First-principles data

Compound, Space group, System, Method, Result, measured
monoclinic Sb2S3, #12, -, r²SCAN+D3(BJ), lattice constant a 14.31 Å; lattice parameter b 3.789 Å; length of lattice vector c 9.439 Å; ρ_calc 4.448 g/cm3; mean nearest-neighbour distance 2.483 Å; conventional unit cell angle β 97.71 °, "Sb2S3 (orthorhombic, Pnma): density = 4.562 g/cm³ (298 K)"
VSnS4, C2/m, "sheet, 1 layer", r²SCAN+rVV10, net magnetization 0.17 μ_B/atom, -
GeSb2Se2Te2, R3m, "sheet, 1 layer", rev-vdW-DF2, cleaving energy 0.38 J m⁻², -
tetragonal CdAg, #123, -, DFT-PBE, mean density of states in a window of roughly ±0.4 eV centred on EF 0.261 states/eV per atom, -
monoclinic WMoSi4 (100), #12, 3.9 Å film, DFT-PBE, mean density of states in a window of roughly ±0.2 eV centred on EF 1.145 states/eV per atom, -
alpha-cristobalite-like CO2, P41212, "(100) surface, 4.0 Å film", DFT-PBEsol, surface formation energy -0.67 J m⁻², -
orthorhombic PdSe2 (100), -, 12.6 Å film, DFT-r2SCAN, mean density of states in a window of roughly ±0.2 eV centred on EF 0.434 states/eV per atom, -
MgO, -, -, PBEsol+D3(BJ), cell volume per atom 9.1 Å³ per atom, "volume = 9.34 Å³/atom (296 K, diffraction)"
orthorhombic PtS2, #58, -, DFT-PBE, mean density of states in a window of roughly ±0.2 eV centred on EF 0.420 states/eV per atom, -
SnP, I4mm, "(100) surface, 9.5 Å film", PET-OMAD-S (machine-learned potential), surface formation energy 0.73 J m⁻², -
cubic Li3TlTe3, #221, -, DFT-PBE, ΔHf -0.50 eV per atom, -
monoclinic Hf3ZrS8, #10, "2D form, 2 layers", PBE+D3(BJ), calculated energy gap 1.07 eV, -
Pb2SnHfO6, P4mm, -, DFT-PBE, ΔHf -2.02 eV per atom, -
tetragonal SrPd2Ge2, #139, "La_Sr, 1 in 5", DFT (LDA), mean density of states in a window of roughly ±0.4 eV centred on EF 0.571 states/eV per atom, -
monoclinic Ge3Si3N8, #9, "C_N (site 4 of 8), 1 in 16", PET-OMat-S+D3(BJ) (machine-learned potential), substitution energy E_sub 2.82 eV, -
rhombohedral Sb2Se3, R-3m, -, PBE+D3(BJ), cell volume per atom 26.2 Å³ per atom, Sb2Se3 (Pnma): volume = 27.09 Å³/atom (diffraction)
tetragonal InTe (101), #140, 10.8 Å film, DFT-PBEsol, mean nearest-neighbour distance 2.884 Å; film thickness measured between the outermost atomic centers 9.001 Å; closest atom–atom distance 2.675 Å, -
orthorhombic In2B (001), #58, 9.5 Å film, LDA (VWN), mean density of states in a window of roughly ±0.2 eV centred on EF 0.431 states/eV per atom, -
hexagonal La2O2S (11-20), #164, 6.1 Å film, optB86b-vdW, conduction band minimum below the vacuum level 2.15 eV, -
triclinic ScInGa4Al6N12, #1, -, MACE-MPA-0 (machine-learned potential), transverse wave speed cT in a polycrystalline solid 4.514 km/s; elastic-constant Debye temperature TD 658.7 K, -
monoclinic Mg2ZnO3 (100), #11, 15.3 Å film, MACE-MPA-0 (machine-learned potential), surface formation energy 2.04 J m⁻², -
TlInBi2, Pmma, "(100) surface, 4.8 Å film", revPBE, work function 3.53 eV, -
YSc4N5, C2/m, "(100) surface, 9.4 Å film", DFT-PBE, mean nearest-neighbour distance 2.107 Å; film thickness measured between the outermost atomic centers 7.906 Å; closest atom–atom distance 2.023 Å, -
monoclinic Be5Fe2Al4, #12, -, rSCAN, mean density of states in a window of roughly ±0.4 eV centred on EF 0.354 states/eV per atom, -